ZrGeO4 in Cmmm, +1.5% (001) biaxial strain by DFT (LDA) -> calculated E_gap 1.02 eV
Au2MgF8 in C2/m by BEEF-vdW -> calculated E_gap 1.63 eV
alpha-Ga2O3 in R-3c by GW (G0W0@PBE) -> calculated E_gap 4.52 eV [lab value: band gap = 5.1 eV (α, corundum)]
ScPO4 in Cmmm, on the lattice of ScSbO4 by QSGW -> calculated E_gap 2.93 eV [lab value: unstrained ScPO4 (I41/amd): band gap = 7.2 eV]
MgZnS2 in P3m1, +3% uniaxial strain along [1-100] by hybrid DFT (HSE06) -> calculated E_gap 3.52 eV
ScCsSSe in R3m by DFT (PBEsol) -> calculated E_gap 1.28 eV
Ge2Si2C in R3m, +2.4% (0001) biaxial strain by TM -> calculated E_gap 0.00 eV
AlIn4CuTe8 in P-42m by HISS -> calculated E_gap 1.43 eV
Cs4Sr4AsPBi2 in I4mm by GW (G0W0@HSE06) -> calculated E_gap 1.61 eV
SnRb2BrCl3I2 in Fmm2 by DFT (r2SCAN) -> calculated E_gap 1.47 eV
HgZnSSe in P3m1, +2% biaxial strain in the (0001) plane by ωB97X -> calculated E_gap 5.01 eV
CsAlSe2 in Ama2 by MVS -> calculated E_gap 3.99 eV
Cs2ZnSiTe4 in I-42m by hybrid DFT (HSE06) -> calculated E_gap 2.07 eV
epsilon1-Cu3Ge, uniaxially strained by -1.5% along [001] by DFT (PBEsol) -> calculated E_gap 0.00 eV
Ag2O3 in Fdd2 by HLE17 -> calculated E_gap 0.73 eV
Li2CdSiSe3Te in Cm by DFT (LDA) -> calculated E_gap 1.19 eV
CdCN2 in R-3m, +1.5% uniaxial strain along [11-20], other dimensions held by HISS -> calculated E_gap 4.22 eV
Ti2CN4 in P-3m1 by hybrid DFT (HSE06) -> calculated E_gap 1.84 eV
AlSc3Si2 in Immm, shear strain of +1.12% between the [100] and [010] directions by hybrid DFT (HSE06) -> calculated E_gap 0.00 eV
ZnRu3 in I4/mmm by hybrid DFT (HSE06) -> calculated E_gap 0.00 eV
VInCaF6 in P312, uniaxially strained by -0.75% along [0001] by r²SCAN+rVV10 -> calculated E_gap 0.98 eV
AlGaN2 in P-4m2, +1.6% (001) biaxial strain by GW (G0W0@r²SCAN) (remark: doubtful: the differences between the cells may be largely numerical noise or rounding) -> calculated E_gap 4.22 eV
CdScCsBr6 in P312 by evGW0@r²SCAN -> calculated E_gap 6.31 eV
Al5P2SbAs2 in C2 by HSE12s+SOC -> calculated E_gap 1.83 eV